At the r2SCAN+rVV10 level, chalcopyrite FeCuS2 shows a maximum local moment m_max of 3.34 μ_B and a magnetic polarization J of 0.00 T. In experiments on it, the ordered moment is 3.9 μB (chalcopyrite, for Fe). According to r2SCAN+U, NiBaO2 (I-42d, #122) has a maximum local moment m_max of 1.61 μ_B, a magnetic polarization J of 0.00 T and a min(E_non-FM) − EFM of -13 meV per magnetic atom. According to DFT (r2SCAN), Os2PbO6 (P-1, #2) has a maximum local moment m_max of 0.99 μ_B and a magnetic polarization J of 0.00 T. According to r2SCAN+rVV10, Mo5Se6Cl6 (P31m) has a theoretical density of 5.28 g/cm³, a decomposition energy (negative if stable) of 11 meV atom⁻¹ and a cohesion energy of 4.17 eV atom⁻¹. At the HSEsol level, InMg2LiTe4 (I-4, #82) shows a total magnetic moment per atom of 0.00 Bohr magnetons per atom. According to DFT (r2SCAN), Al8Fe4Ta (I4/mmm, #139) has a theoretical density of 5.78 g/cm³, a cohesion energy of 4.52 eV atom⁻¹ and a Fermi-level density of states of 0.42 per eV per atom. According to DFT (r2SCAN), D023 MnPd3 (I4/mmm) has a maximum local moment m_max of 4.20 μ_B, a magnetic polarization J of 0.00 T, a magnitude of the spin polarization at the Fermi level of 0.0 % and a min(E_non-FM) − EFM of -35 meV per magnetic atom. In the lab, MnPd3 (I4/mmm) shows an ordered moment of 4 μB (for Mn, give or take 0.2, by neutron diffraction, on a polycrystal). According to DFT (r2SCAN), CuLiK2S2 (P-4m2, #115) has a formation energy from the elements of -1.10 eV atom⁻¹. At the HSE06+D3 level, HgInGaSe4 (I-4) shows a volume of 26.4 Å3/atom. At the DFT (r2SCAN) level, SrBaLi4 (F-43m, #216) shows a formation energy from the elements of 0.01 eV atom⁻¹. At the DFT-PBE level, VOBr (R-3, #148) shows a maximum local moment m_max of 1.46 μ_B, a magnetic polarization J of 0.39 T and a min(E_non-FM) − EFM of 61 meV per magnetic atom. At the HSEsol level, GaNaTe2 (I-42d, #122) shows a computed minimum direct band gap of 2.34 eV, a theoretical density of 4.38 g/cm³ and a decomposition energy (negative if stable) of 16 meV atom⁻¹. At the DFT-PBE level, Y2CaBaO5 (Cmcm, #63) shows a formation energy from the elements of -3.19 eV atom⁻¹. According to DFT (r2SCAN), Sr2NiIrO6 (P4/m) (remark: the magnetic order is undecided) has a maximum local moment m_max of 1.34 μ_B, a magnetic polarization J of 0.00 T, a magnitude of the spin polarization at the Fermi level of 0.0 % and a min(E_non-FM) − EFM of -4 meV per magnetic atom. At the the RPA on the volume (on PBEsol's orbitals) level, Li2O (P4/nmm, #129) shows a V0 (RPA) of 8.09 Å3/atom. As measured, Li2O (Fm-3m) has a volume of 8.19 Å³/atom (diffraction). According to hybrid DFT (HSE06), Na3AcCl6 (P21/c) has a volume of 28.7 Å3/atom.